Calculated properties

r2SCAN0 gives VMg2BiO6 (Pnma, No. 62) an ε(0) of 11.3. Experiment gives Li2SiO3 (Cmc21) a = 9.36, b = 5.395, c = 4.675 Å (diffraction, on the paper's own axes). B3LYP predicts that dilithium metasilicate (Cmc21, No. 36) has a length of lattice vector a of 9.384 Å, a b-axis lattice constant of 5.398 Å and a unit-cell edge length c of 4.719 Å. Measurements on Cs2TeBr6 (Fm-3m) find a volume of 35.71 Å³/atom (diffraction). LDA predicts that vacancy-ordered double perovskite cesium hexabromotellurate(IV) (Fm-3m, No. 225) has a volume per atom of 32.8 Å³/atom. vdW-DF2 predicts that tetraboron carbide (Cm, No. 8) has a volume per atom of 7.4 Å³/atom.